Relaxed structures from a DFT study of K on Al's site in AlSb (F-43m)

They can include metastable forms and reference structures, such as a clean host or a free molecule. Learned potentials proposed many of the starting structures, and made any amorphous part.

A periodic cell (Al63KSb64, charge -2), relaxed in r2SCAN+rVV10:
128
Lattice="-12.3163 0 12.3163 0 12.3163 12.3163 -12.3163 12.3163 0" pbc="T T T"
Al -6.152 6.147 0.006
Al -6.146 3.077 3.075
Al -9.25 6.189 3.066
Al -3.164 0.01 3.161
Sb -4.618 4.634 4.616
Sb -7.698 7.716 4.613
Sb -10.774 10.787 4.588
Sb -13.841 13.875 4.593
Al -3.077 3.076 6.142
Al -9.258 9.244 6.148
Al -12.334 12.303 6.136
Al -6.234 0.019 6.231
Al -9.245 3.089 6.154
Al -0.007 6.147 6.151
Al -6.158 6.175 6.158
Al -6.169 12.309 6.17
Al -9.245 15.387 6.15
Sb -7.697 4.63 7.694
Sb -10.779 7.682 7.698
Sb -4.613 7.716 7.699
Sb -13.869 10.762 7.687
Sb -7.71 10.762 7.707
Sb -10.792 13.843 7.688
Sb -16.943 13.871 7.697
Sb -13.873 16.938 7.701
Al -6.157 3.089 9.24
Al -9.249 6.153 9.245
Al -3.066 6.189 9.25
Al -12.327 9.224 9.229
Al -15.406 12.311 9.223
Al -9.244 12.317 9.241
Al -12.318 15.399 9.23
Al -6.154 15.386 9.243
Al -9.235 18.468 9.234
Al -6.151 9.245 9.258
Sb -10.778 4.599 10.774
Sb -13.862 7.683 10.774
Sb -7.703 7.682 10.776
Sb -16.947 10.777 10.769
Sb -10.782 10.763 10.776
Sb -4.591 10.787 10.776
Sb -7.694 13.843 10.79
Sb -20.024 13.873 10.767
Sb -13.863 13.854 10.766
Sb -16.934 16.944 10.768
Sb -10.789 16.941 10.784
Sb -13.826 20.058 10.765
Al -6.266 6.044 12.31
Al -12.324 6.131 12.315
Al -15.401 9.237 12.303
Al -9.236 9.225 12.323
Al -18.501 12.317 12.306
Al -12.32 12.314 12.31
Al -6.141 12.304 12.333
Al -15.403 15.398 12.313
Al -9.236 15.4 12.315
Al -12.327 18.494 12.326
Al -15.511 21.431 12.33
Al -21.624 15.328 12.352
K -12.845 23.818 12.842
Sb -20.048 10.788 13.846
Sb -23.171 13.794 13.783
Sb -16.947 13.852 13.846
Sb -4.597 13.875 13.839
Sb -17.069 19.869 13.833
Sb -10.765 20.057 13.826
Sb -13.861 4.597 13.858
Sb -16.94 7.709 13.858
Sb -10.787 7.685 13.854
Sb -13.866 10.78 13.854
Sb -7.691 10.762 13.866
Sb -10.772 13.848 13.854
Sb -20.084 16.857 13.867
Sb -13.866 16.937 13.861
Sb -7.705 16.938 13.87
Sb -14.702 22.255 14.701
Al -21.597 12.396 15.344
Al -24.559 15.37 15.347
Al -15.383 6.164 15.382
Al -12.311 9.243 15.396
Al -18.488 9.268 15.379
Al -15.399 12.33 15.399
Al -9.227 12.312 15.403
Al -18.496 15.372 15.406
Al -12.316 15.396 15.395
Al -21.565 18.457 15.401
Al -15.418 18.467 15.414
Al -18.456 21.537 15.411
Al -12.33 21.432 15.51
Sb -13.859 7.71 16.939
Sb -16.935 10.783 16.939
Sb -10.774 10.78 16.946
Sb -20.022 13.829 16.948
Sb -13.846 13.854 16.945
Sb -7.702 13.872 16.941
Sb -23.109 16.931 16.941
Sb -16.947 16.905 16.942
Sb -10.772 16.943 16.928
Sb -20.018 19.998 16.932
Sb -17.043 23.134 17.04
Sb -13.835 19.869 17.064
Al -15.376 9.268 18.491
Al -12.309 12.319 18.502
Al -15.409 15.372 18.492
Al -18.484 18.455 18.479
Al -21.556 21.534 18.476
Al -15.414 21.536 18.451
Al -12.312 18.359 18.578
Sb -16.949 13.83 20.021
Sb -10.768 13.874 20.024
Sb -20.022 16.912 20.02
Sb -23.1 19.982 19.995
Sb -16.937 19.998 20.012
Sb -20.031 23.07 20.028
Sb -13.846 10.788 20.052
Sb -13.869 16.857 20.08
Al -21.536 24.621 21.535
Al -15.346 12.397 21.598
Al -12.356 15.327 21.622
Al -15.409 18.453 21.557
Al -18.48 21.532 21.552
Al -24.53 21.591 21.554
Sb -23.027 23.134 23.031
Sb -16.945 16.93 23.107
Sb -19.996 19.981 23.099
Sb -13.785 13.794 23.172
Al -21.551 21.59 24.533
Al -15.352 15.37 24.558

A periodic cell (Al26KSb27, charge -1, atomic moments summing to 0.5 μB), relaxed in r2SCAN+rVV10 with forces of up to 0.13 eV/Å left:
54
Lattice="9.2372 0 -9.2372 0 9.2372 -9.2372 9.2372 9.2372 0" pbc="T T T"
Sb 10.546 10.566 -17.131
Sb 13.696 13.703 -16.96
Sb 16.204 16.383 -16.212
Al 12.255 9.372 -15.488
Al 15.382 12.337 -15.38
Al 9.224 6.109 -15.245
Sb 10.787 7.772 -13.874
Sb 13.852 10.769 -13.868
Sb 10.765 13.822 -13.938
Sb 13.881 16.982 -13.912
Sb 7.739 10.894 -13.844
Sb 16.968 13.742 -13.736
Al 12.34 12.357 -12.356
Al 6.173 6.175 -12.34
Al 12.316 6.228 -12.311
Al 9.232 9.282 -12.328
Al 15.47 9.377 -12.264
Al 9.219 2.982 -12.19
Sb 11.136 16.897 -11.138
Sb 10.791 4.64 -10.792
Sb 7.704 7.731 -10.796
Sb 13.88 7.766 -10.777
Sb 10.78 10.838 -10.797
Sb 4.676 10.897 -10.792
Sb 13.913 13.848 -10.798
Sb 7.75 14.009 -10.772
Sb 17.088 10.644 -10.596
Al 6.258 3.077 -9.329
Al 3.181 6.237 -9.332
Al 9.243 6.175 -9.256
Al 6.181 9.299 -9.27
Al 9.254 12.394 -9.257
Al 12.151 2.941 -9.224
Al 15.206 6.063 -9.211
Al 12.315 9.286 -9.247
K 8.911 17.19 -9.117
Sb 13.827 10.914 -7.767
Sb 10.768 14.024 -7.768
Sb 7.702 4.655 -7.708
Sb 10.781 7.733 -7.719
Sb 4.636 7.786 -7.718
Sb 7.718 10.849 -7.72
Al 9.309 3.032 -6.292
Al 6.132 0.237 -6.165
Al 3.074 3.234 -6.216
Al 12.308 6.16 -6.184
Al 6.195 6.252 -6.187
Al 9.267 9.299 -6.182
Sb 10.788 10.905 -4.683
Sb 4.634 4.728 -4.642
Sb 7.722 7.789 -4.625
Al 3.203 0.21 -3.214
Al 9.333 6.221 -3.185
Al 6.202 3.225 -3.086

A periodic cell (Al63KSb64, charge -1, atomic moments summing to 0.5 μB), relaxed in r2SCAN+rVV10:
128
Lattice="-12.3163 0 12.3163 0 12.3163 12.3163 -12.3163 12.3163 0" pbc="T T T"
Al -6.167 3.111 3.069
Al -9.25 6.23 3.057
Al -3.163 0.145 3.151
Al -12.335 9.15 3.221
Sb -4.616 4.639 4.613
Sb -7.693 7.732 4.614
Sb -10.774 10.802 4.609
Sb -13.824 13.911 4.627
Al -9.233 3.11 6.13
Al -6.166 0.022 6.157
Al -3.073 3.106 6.161
Al -6.155 6.182 6.153
Al -9.26 9.242 6.159
Al -12.33 12.313 6.154
Al -6.167 12.301 6.16
Sb -7.689 4.635 7.688
Sb -10.781 7.68 7.703
Sb -4.616 7.731 7.693
Sb -13.862 10.767 7.69
Sb -7.713 10.767 7.709
Sb -16.93 13.871 7.686
Sb -10.789 13.865 7.691
Sb -13.862 16.965 7.708
Al -9.11 0.116 9.107
Al -6.133 3.109 9.232
Al -9.25 6.14 9.249
Al -3.059 6.226 9.247
Al -12.32 9.226 9.234
Al -15.397 12.318 9.223
Al -9.242 12.332 9.235
Al -12.319 15.41 9.231
Al -6.159 9.245 9.258
Sb -10.776 4.583 10.777
Sb -13.85 7.684 10.775
Sb -7.704 7.681 10.777
Sb -16.93 10.779 10.766
Sb -10.775 10.775 10.765
Sb -4.608 10.804 10.776
Sb -19.988 13.909 10.781
Sb -13.856 13.861 10.764
Sb -7.701 13.866 10.783
Sb -16.911 16.964 10.764
Sb -10.785 16.952 10.777
Sb -13.823 20.101 10.789
Al -21.473 9.248 12.248
Al -18.431 6.124 12.313
Al -12.317 6.123 12.31
Al -3.235 9.139 12.344
Al -15.386 9.237 12.303
Al -9.243 9.226 12.311
Al -18.475 12.323 12.298
Al -12.311 12.32 12.304
Al -6.164 12.314 12.323
Al -15.391 15.405 12.307
Al -9.236 15.415 12.314
Al -18.572 18.362 12.307
Al -12.319 18.504 12.314
Al -21.66 15.287 12.367
K -12.575 23.502 12.46
Sb -23.251 13.69 13.718
Sb -16.927 7.706 13.848
Sb -10.784 7.685 13.843
Sb -13.85 10.785 13.845
Sb -16.933 13.865 13.841
Sb -10.77 13.862 13.847
Sb -4.639 13.915 13.814
Sb -20.09 16.844 13.849
Sb -13.85 16.947 13.846
Sb -10.792 20.099 13.816
Sb -13.857 4.594 13.854
Sb -20.023 10.811 13.853
Sb -7.701 10.765 13.853
Sb -7.715 16.97 13.859
Sb -17.057 19.874 13.853
Sb -14.537 22.539 14.539
Al -21.617 12.404 15.329
Al -24.558 15.33 15.302
Al -9.245 6.137 15.382
Al -15.378 6.161 15.377
Al -12.31 9.237 15.382
Al -18.472 9.265 15.372
Al -15.387 12.333 15.385
Al -9.229 12.319 15.388
Al -18.496 15.368 15.4
Al -12.309 15.406 15.387
Al -15.411 18.446 15.409
Al -18.483 21.532 15.394
Sb -13.853 7.707 16.927
Sb -16.925 10.787 16.924
Sb -10.771 10.781 16.923
Sb -20.023 13.82 16.936
Sb -13.843 13.867 16.929
Sb -7.694 13.873 16.921
Sb -23.101 16.894 16.892
Sb -16.946 16.9 16.94
Sb -10.765 16.965 16.907
Sb -20.024 19.994 16.926
Sb -13.854 19.889 17.041
Sb -16.972 23.107 16.958
Al -12.317 6.112 18.417
Al -9.245 9.224 18.459
Al -15.374 9.267 18.475
Al -12.301 12.324 18.471
Al -21.552 15.384 18.455
Al -15.406 15.368 18.49
Al -18.48 18.456 18.471
Al -15.403 21.536 18.471
Al -12.311 18.376 18.554
Sb -13.852 10.813 20.025
Sb -16.945 13.823 20.017
Sb -10.782 13.909 19.982
Sb -20.018 16.914 20.01
Sb -23.094 19.946 19.95
Sb -16.934 19.994 20.012
Sb -19.975 23.079 19.966
Sb -13.857 16.86 20.068
Al -12.243 9.241 21.464
Al -18.465 15.386 21.547
Al -21.546 18.469 21.543
Al -15.335 12.411 21.611
Al -12.365 15.317 21.632
Al -15.392 18.456 21.552
Al -18.466 21.542 21.551
Sb -22.725 22.944 22.724
Sb -16.914 16.908 23.093
Sb -19.961 19.957 23.09
Sb -13.74 13.748 23.218
Al -15.325 15.354 24.553

A periodic cell (Al26KSb27, charge -1, atomic moments summing to 0.5 μB), relaxed in r2SCAN+rVV10 with forces of up to 0.11 eV/Å left:
54
Lattice="9.2372 0 -9.2372 0 9.2372 -9.2372 9.2372 9.2372 0" pbc="T T T"
Al 12.251 12.281 -18.389
Al 15.421 15.458 -18.376
Sb 10.557 10.668 -17.172
Sb 17.025 17.137 -17.133
Sb 13.826 13.873 -16.948
Al 12.131 9.315 -15.547
Al 18.409 15.567 -15.533
Al 6.257 9.178 -15.418
Al 9.303 12.221 -15.449
Al 15.356 12.351 -15.38
Al 12.325 15.391 -15.364
Sb 13.687 10.783 -13.996
Sb 16.941 14.004 -13.991
Sb 10.757 7.728 -13.881
Sb 10.76 13.809 -13.893
Sb 13.924 16.932 -13.878
Sb 7.698 10.798 -13.838
Al 9.204 3.264 -12.392
Al 15.212 9.292 -12.41
Al 6.167 6.143 -12.293
Al 12.288 6.217 -12.289
Al 3.207 9.176 -12.258
Al 9.234 9.246 -12.31
Al 12.305 12.323 -12.305
Al 9.315 15.321 -12.268
Al 6.193 12.325 -12.243
Sb 16.187 11.536 -11.377
Sb 11.206 16.539 -10.867
Sb 7.698 7.705 -10.752
Sb 10.779 4.65 -10.744
Sb 13.854 7.727 -10.741
Sb 4.642 10.797 -10.698
Sb 10.772 10.784 -10.749
Sb 13.883 13.818 -10.715
Sb 7.712 13.882 -10.694
Al 9.237 6.181 -9.198
Al 6.182 9.233 -9.184
Al 12.318 9.265 -9.195
Al 9.262 12.322 -9.182
Al 6.161 3.084 -9.026
Al 3.207 6.042 -9
Sb 7.729 4.667 -7.593
Sb 4.664 7.732 -7.584
Sb 10.779 7.72 -7.646
Sb 7.708 10.791 -7.633
Sb 13.834 10.752 -7.571
Sb 10.772 13.828 -7.571
Al 9.254 9.259 -6.086
Al 3.08 3.061 -6.014
Al 6.195 6.189 -6.032
Sb 4.631 4.641 -4.523
Sb 7.744 7.734 -4.485
Sb 10.781 10.743 -4.462
K 9.002 9.4 -1.335

A periodic cell (Al63KSb64, charge +1, atomic moments summing to 0.5 μB), relaxed in r2SCAN+rVV10:
128
Lattice="-12.3163 0 12.3163 0 12.3163 12.3163 -12.3163 12.3163 0" pbc="T T T"
Al -6.143 6.126 0.041
Al -9.088 9.091 0.127
Al -3.182 3.188 0.202
Al -6.191 3.063 3.134
Al -3.076 6.172 3.124
Al -6.143 9.219 3.089
Al -12.293 9.266 3.054
Al -15.366 12.323 3.087
Sb -4.626 4.612 4.633
Sb -7.699 7.685 4.615
Sb -10.759 10.781 4.606
Sb -13.846 13.874 4.615
Al -0.017 6.091 6.097
Al -9.239 9.231 6.146
Al -12.317 12.31 6.132
Al -9.272 3.066 6.208
Al -6.168 6.152 6.164
Al -3.081 9.252 6.202
Al -15.402 15.382 6.159
Sb -7.712 4.616 7.707
Sb -10.786 7.695 7.675
Sb -4.63 7.695 7.705
Sb -13.858 10.778 7.678
Sb -7.702 10.774 7.675
Sb -16.95 13.844 7.691
Sb -10.78 13.852 7.672
Sb -13.865 16.925 7.689
Al -3.252 12.37 9.12
Al -6.173 3.067 9.234
Al -12.362 3.233 9.155
Al -9.26 6.158 9.232
Al -3.083 6.152 9.227
Al -18.456 9.231 9.225
Al -12.322 9.236 9.212
Al -6.168 9.245 9.229
Al -21.48 12.317 9.203
Al -15.397 12.31 9.22
Al -9.245 12.312 9.208
Al -12.319 15.383 9.215
Al -9.242 18.449 9.212
Al -12.301 21.443 9.157
Sb -10.784 10.776 10.75
Sb -10.787 4.612 10.788
Sb -13.861 7.701 10.756
Sb -7.718 7.708 10.758
Sb -16.93 10.769 10.763
Sb -4.622 10.792 10.77
Sb -20.027 13.861 10.799
Sb -13.861 13.851 10.757
Sb -7.707 13.852 10.751
Sb -16.942 16.925 10.758
Sb -10.778 16.92 10.758
Sb -13.856 20.007 10.774
Al -6.188 6.142 12.273
Al -12.332 6.166 12.304
Al -15.398 9.228 12.305
Al -9.256 9.242 12.302
Al -3.059 9.262 12.315
Al -18.473 12.301 12.301
Al -12.323 12.309 12.29
Al -6.177 12.322 12.303
Al -15.404 15.384 12.294
Al -9.24 15.385 12.3
Al -12.312 18.456 12.299
Al -21.648 15.318 12.366
Sb -23.269 13.686 13.703
Sb -10.79 7.703 13.844
Sb -13.859 10.773 13.837
Sb -7.716 10.783 13.84
Sb -10.786 13.848 13.833
Sb -16.942 13.851 13.837
Sb -20.055 16.916 13.806
Sb -13.863 16.924 13.831
Sb -16.959 20.008 13.803
Sb -13.815 4.653 13.925
Sb -16.919 7.685 13.86
Sb -19.984 10.789 13.89
Sb -4.671 13.826 13.913
Sb -7.696 16.899 13.861
Sb -10.781 19.959 13.88
Sb -13.861 23.088 13.889
Al -21.647 12.356 15.301
Al -24.563 15.31 15.333
Al -18.507 15.395 15.348
Al -15.407 18.486 15.341
Al -9.246 6.148 15.36
Al -12.33 9.236 15.386
Al -6.16 9.239 15.351
Al -15.404 12.308 15.37
Al -9.254 12.317 15.385
Al -12.323 15.387 15.371
Al -9.225 18.434 15.411
Sb -20.074 13.848 16.847
Sb -16.919 10.765 16.931
Sb -10.794 10.78 16.924
Sb -13.868 13.852 16.909
Sb -23.091 16.901 16.88
Sb -16.962 16.95 16.87
Sb -10.781 16.902 16.931
Sb -20.017 20.011 16.887
Sb -13.871 20.039 16.867
Sb -16.933 23.076 16.904
Sb -13.858 7.725 16.964
Sb -7.747 13.844 16.968
Al -9.242 9.225 18.428
Al -18.56 12.295 18.363
Al -6.141 12.317 18.439
Al -21.558 15.382 18.439
Al -15.423 15.415 18.405
Al -18.482 18.48 18.436
Al -12.304 18.531 18.381
Al -12.334 12.321 18.46
Al -15.386 21.558 18.451
Sb -17.056 13.879 19.857
Sb -13.886 17.026 19.879
Sb -23.079 19.935 19.917
Sb -20.021 16.934 19.971
Sb -16.94 20.015 19.975
Sb -19.983 23.059 19.954
Sb -13.846 10.818 20.063
Sb -10.838 13.832 20.073
Al -18.502 15.389 21.514
Al -15.392 18.496 21.519
Sb -14.497 14.486 22.652
Sb -22.608 22.588 22.781
Sb -16.945 16.938 23.049
Sb -19.944 19.929 23.054
K -12.572 12.235 23.497

A periodic cell (Al26KSb27, charge +2), relaxed in HSE06:
54
Lattice="9.2372 0 -9.2372 0 9.2372 -9.2372 9.2372 9.2372 0" pbc="T T T"
Al 15.42 15.416 -18.461
Al 12.208 12.195 -18.406
Sb 10.499 10.525 -17.201
Sb 13.822 13.83 -17.003
Sb 16.886 16.793 -16.682
Al 12.135 9.272 -15.555
Sb 13.718 10.783 -14.057
Sb 10.745 13.765 -14.085
Sb 13.92 16.965 -13.98
Sb 16.901 13.856 -13.872
Sb 10.846 7.729 -13.785
Sb 7.745 10.842 -13.797
Al 12.234 12.287 -12.466
Al 6.231 6.287 -12.381
Al 15.223 9.355 -12.43
Al 9.326 15.21 -12.406
Al 3.258 9.168 -12.254
Al 9.262 9.256 -12.298
Al 9.278 3.207 -12.245
Al 12.366 6.193 -12.226
Al 6.196 12.321 -12.217
Sb 16.277 11.481 -11.166
Sb 13.736 13.995 -11.031
Sb 11.458 16.22 -11.041
Sb 7.731 7.733 -10.754
Sb 10.804 10.815 -10.78
Sb 10.817 4.67 -10.679
Sb 13.902 7.782 -10.725
Sb 4.654 10.772 -10.681
Sb 7.765 13.877 -10.716
Al 9.241 6.207 -9.196
Al 6.209 9.23 -9.186
Al 12.318 9.29 -9.215
Al 9.268 12.296 -9.203
Al 5.973 3.343 -9.044
Al 3.195 6.065 -8.828
Sb 10.788 7.753 -7.676
Sb 7.705 4.712 -7.615
Sb 7.74 10.776 -7.649
Sb 13.819 10.824 -7.635
Sb 4.731 7.736 -7.548
Sb 10.792 13.714 -7.532
Al 9.243 2.925 -6.331
Al 12.339 6.16 -6.226
Al 6.133 12.331 -6.217
Al 6.24 0.138 -6.147
Al 0.14 6.162 -6.063
Al 9.267 9.251 -6.094
Al 6.213 6.179 -5.976
Al 3.097 3.006 -5.926
Sb 4.651 4.623 -4.493
Sb 7.768 7.762 -4.473
Sb 10.755 10.684 -4.402
K 8.893 8.892 -1.187

A periodic cell (Al26KSb27, charge +1, net moment 1 μB), relaxed in HSE06:
54
Lattice="9.2372 0 -9.2372 0 9.2372 -9.2372 9.2372 9.2372 0" pbc="T T T"
Sb 10.545 10.625 -17.163
Sb 13.753 13.71 -16.958
Sb 16.251 16.663 -16.275
Al 12.21 9.35 -15.5
Al 15.36 12.284 -15.375
Al 9.155 6.17 -15.217
Sb 10.753 13.718 -13.957
Sb 10.763 7.784 -13.857
Sb 13.844 10.714 -13.864
Sb 13.86 16.734 -13.877
Sb 7.705 10.904 -13.763
Sb 16.94 13.722 -13.774
Al 12.333 12.286 -12.352
Al 12.291 6.232 -12.308
Al 9.218 9.271 -12.291
Al 9.253 2.997 -12.207
Al 6.229 6.071 -12.248
Al 15.472 9.338 -12.238
Sb 11.424 16.664 -11.451
Sb 10.785 4.641 -10.79
Sb 7.703 7.709 -10.769
Sb 13.842 7.777 -10.775
Sb 10.755 10.836 -10.77
Sb 4.712 10.9 -10.767
Sb 13.931 13.729 -10.775
Sb 7.748 14.056 -10.721
Sb 17.115 10.666 -10.594
Al 3.249 6.173 -9.313
Al 6.185 9.271 -9.251
K 9.207 17.072 -9.256
Al 6.267 3.006 -9.225
Al 12.176 2.977 -9.249
Al 9.231 6.141 -9.243
Al 15.199 6.152 -9.173
Al 12.277 9.27 -9.235
Al 9.231 12.393 -9.241
Sb 10.702 14.071 -7.767
Sb 7.685 4.644 -7.687
Sb 10.759 7.708 -7.716
Sb 4.617 7.784 -7.708
Sb 7.708 10.835 -7.714
Sb 13.741 10.909 -7.721
Al 9.228 2.981 -6.296
Al 3.024 3.295 -6.209
Al 12.235 6.063 -6.242
Al 6.167 6.233 -6.18
Al 9.244 9.269 -6.193
Al 5.98 0.336 -5.999
Sb 10.766 10.898 -4.725
Sb 4.61 4.74 -4.625
Sb 7.701 7.777 -4.63
Al 3.258 0.316 -3.262
Al 9.298 6.152 -3.269
Al 6.19 3.285 -3.044

A periodic cell (Al26KSb27), relaxed in HSE06:
54
Lattice="9.2372 0 -9.2372 0 9.2372 -9.2372 9.2372 9.2372 0" pbc="T T T"
Al 12.164 12.184 -18.438
Sb 10.552 10.543 -17.158
Sb 13.752 13.719 -16.97
Sb 16.253 16.689 -16.275
Al 12.227 9.369 -15.485
Al 9.274 12.186 -15.546
Al 15.362 12.304 -15.374
Al 9.138 6.187 -15.212
Sb 10.738 13.725 -13.958
Sb 10.773 7.781 -13.85
Sb 13.846 10.727 -13.863
Sb 13.854 16.776 -13.871
Sb 7.71 10.917 -13.764
Sb 16.954 13.726 -13.769
Al 12.333 12.306 -12.352
Al 6.211 6.074 -12.262
Al 12.271 6.209 -12.29
Al 9.218 9.271 -12.292
Al 15.467 9.366 -12.243
Al 18.425 12.191 -12.187
Sb 11.423 16.702 -11.445
Sb 10.768 4.591 -10.781
Sb 7.703 7.702 -10.771
Sb 13.835 7.774 -10.789
Sb 10.752 10.845 -10.769
Sb 4.714 10.915 -10.758
Sb 13.936 13.73 -10.76
Sb 7.748 14.088 -10.725
Sb 17.135 10.556 -10.575
Al 3.256 6.191 -9.333
Al 15.524 12.197 -9.293
K 9.21 17.053 -9.251
Al 9.229 6.12 -9.244
Al 15.197 6.175 -9.16
Al 6.187 9.271 -9.25
Al 12.276 9.268 -9.237
Al 9.23 12.417 -9.243
Sb 10.704 14.101 -7.768
Sb 7.692 4.591 -7.705
Sb 10.757 7.699 -7.718
Sb 4.625 7.781 -7.699
Sb 7.711 10.844 -7.716
Sb 13.742 10.926 -7.735
Al 3.016 3.304 -6.219
Al 12.248 6.068 -6.226
Al 6.187 6.211 -6.201
Al 9.243 9.266 -6.193
Al 6 0.356 -6.026
Sb 10.751 10.917 -4.727
Sb 4.611 4.743 -4.628
Sb 7.687 7.776 -4.636
Al 9.316 6.18 -3.271
Al 3.228 0.346 -3.237
Al 6.197 3.295 -3.037

A periodic cell (Al26KSb27, charge -1, net moment 1 μB), relaxed in HSE06:
54
Lattice="9.2372 0 -9.2372 0 9.2372 -9.2372 9.2372 9.2372 0" pbc="T T T"
Al 12.17 12.207 -18.427
Sb 10.566 10.585 -17.131
Sb 13.732 13.751 -16.957
Sb 16.251 16.435 -16.249
Al 12.242 9.371 -15.482
Al 9.318 12.252 -15.526
Al 15.365 12.336 -15.377
Al 9.21 6.11 -15.237
Sb 10.786 7.763 -13.864
Sb 13.849 10.752 -13.864
Sb 10.773 13.807 -13.947
Sb 13.868 16.995 -13.885
Sb 7.735 10.898 -13.834
Sb 16.946 13.757 -13.751
Al 12.34 12.344 -12.353
Al 6.163 6.175 -12.334
Al 12.29 6.203 -12.294
Al 9.23 9.28 -12.321
Al 15.465 9.373 -12.25
Al 18.417 12.216 -12.188
Sb 11.229 16.744 -11.229
Sb 10.767 4.614 -10.775
Sb 7.699 7.73 -10.788
Sb 13.86 7.759 -10.787
Sb 10.777 10.836 -10.786
Sb 4.663 10.894 -10.763
Sb 13.935 13.809 -10.788
Sb 7.736 13.998 -10.764
Sb 17.113 10.601 -10.584
Al 3.21 6.182 -9.308
Al 6.171 9.285 -9.255
Al 15.512 12.262 -9.327
Al 15.229 6.106 -9.208
Al 9.236 6.169 -9.247
Al 12.313 9.281 -9.238
Al 9.242 12.384 -9.244
K 9.077 17.17 -9.131
Sb 7.707 4.621 -7.714
Sb 10.776 7.732 -7.712
Sb 4.624 7.771 -7.7
Sb 7.702 10.84 -7.706
Sb 13.824 10.905 -7.747
Sb 10.763 14.001 -7.744
Al 3.066 3.215 -6.19
Al 6.198 6.222 -6.195
Al 12.317 6.172 -6.174
Al 9.251 9.285 -6.173
Al 6.118 0.228 -6.131
Sb 10.76 10.894 -4.666
Sb 4.629 4.725 -4.631
Sb 7.7 7.774 -4.618
Al 3.176 0.216 -3.18
Al 9.306 6.18 -3.208
Al 6.186 3.212 -3.071

A periodic cell (Al26KSb27, charge -2), relaxed in HSE06:
54
Lattice="9.2372 0 -9.2372 0 9.2372 -9.2372 9.2372 9.2372 0" pbc="T T T"
K 17.909 17.594 -17.95
Sb 10.62 10.693 -17.085
Sb 13.729 13.722 -17.001
Sb 16.077 16.085 -16.092
Al 12.252 9.363 -15.498
Al 15.371 12.321 -15.404
Al 12.35 15.392 -15.416
Sb 10.781 7.73 -13.92
Sb 7.717 10.84 -13.908
Sb 13.85 10.75 -13.879
Sb 10.772 13.864 -13.912
Sb 16.971 13.723 -13.767
Sb 13.781 17.019 -13.823
Al 9.23 9.258 -12.37
Al 12.336 12.343 -12.367
Al 15.384 15.396 -12.396
Al 12.318 6.204 -12.339
Al 15.469 9.368 -12.273
Al 9.353 15.468 -12.347
Al 18.454 12.218 -12.225
Sb 10.781 4.636 -10.81
Sb 7.687 7.713 -10.831
Sb 13.896 7.731 -10.801
Sb 4.624 10.834 -10.818
Sb 10.784 10.797 -10.815
Sb 7.744 13.935 -10.823
Sb 13.888 13.867 -10.81
Sb 10.81 17.014 -10.816
Sb 17.05 10.708 -10.642
Al 12.339 15.462 -9.369
Al 9.24 6.181 -9.273
Al 6.153 9.268 -9.286
Al 12.339 9.262 -9.257
Al 15.457 12.32 -9.338
Al 9.246 12.353 -9.269
Al 12.195 2.978 -9.25
Sb 10.809 13.93 -7.769
Sb 7.702 4.645 -7.726
Sb 10.795 7.716 -7.72
Sb 4.596 7.752 -7.737
Sb 7.702 10.804 -7.729
Sb 13.877 10.844 -7.743
Al 9.316 3.073 -6.255
Al 3.089 3.14 -6.201
Al 6.192 6.244 -6.205
Al 9.257 9.27 -6.177
Al 6.105 0.046 -6.136
Al 9.235 15.281 -6.076
Sb 4.643 4.69 -4.662
Sb 7.718 7.756 -4.607
Sb 10.79 10.835 -4.646
Al 3.044 0.043 -3.073
Al 6.184 3.14 -3.111
Al 6.047 6.045 -0.013

A periodic cell (Al26KSb27, charge -1, net moment 1 μB), relaxed in HSE06:
54
Lattice="9.2372 0 -9.2372 0 9.2372 -9.2372 9.2372 9.2372 0" pbc="T T T"
Sb 10.554 10.585 -17.114
Sb 13.705 13.713 -16.957
Sb 16.196 16.385 -16.217
Al 12.227 9.353 -15.476
Al 15.353 12.311 -15.379
Al 9.192 6.086 -15.237
Sb 10.763 7.745 -13.865
Sb 13.829 10.744 -13.861
Sb 10.753 13.807 -13.93
Sb 13.858 16.959 -13.894
Sb 7.718 10.883 -13.833
Sb 16.932 13.729 -13.747
Al 12.285 6.195 -12.301
Al 9.215 9.266 -12.321
Al 15.446 9.358 -12.254
Al 12.32 12.333 -12.349
Al 15.392 15.389 -12.332
Al 18.423 12.204 -12.194
Sb 11.139 16.842 -11.151
Sb 10.761 4.611 -10.781
Sb 7.687 7.712 -10.791
Sb 13.848 7.745 -10.778
Sb 10.759 10.823 -10.784
Sb 4.655 10.873 -10.777
Sb 13.899 13.818 -10.79
Sb 7.729 13.99 -10.764
Sb 17.068 10.628 -10.598
Al 3.169 6.202 -9.324
Al 6.159 9.27 -9.26
Al 15.478 12.283 -9.32
Al 12.153 2.944 -9.209
Al 15.204 6.069 -9.207
Al 9.224 6.155 -9.248
Al 12.297 9.269 -9.238
Al 9.228 12.374 -9.243
K 8.965 17.213 -9.09
Sb 10.747 13.998 -7.754
Sb 7.686 4.627 -7.704
Sb 10.765 7.714 -7.712
Sb 4.605 7.764 -7.706
Sb 7.693 10.822 -7.711
Sb 13.807 10.894 -7.749
Al 9.296 3.019 -6.277
Al 3.052 3.213 -6.197
Al 12.296 6.144 -6.181
Al 6.179 6.229 -6.188
Al 9.244 9.273 -6.174
Al 6.097 0.213 -6.131
Sb 10.761 10.878 -4.673
Sb 4.618 4.714 -4.635
Sb 7.696 7.767 -4.614
Al 3.18 0.186 -3.202
Al 9.311 6.195 -3.183
Al 6.176 3.205 -3.072
